Simulation summary

cubic BAs (F-43m)
functional: r²SCAN
remark: without LO-TO splitting
ω_max(Γ): 699 cm^-1
expt.: highest zone-centre phonon = 697.7 cm⁻¹ (zinc blende, single crystal, Raman spectroscopy)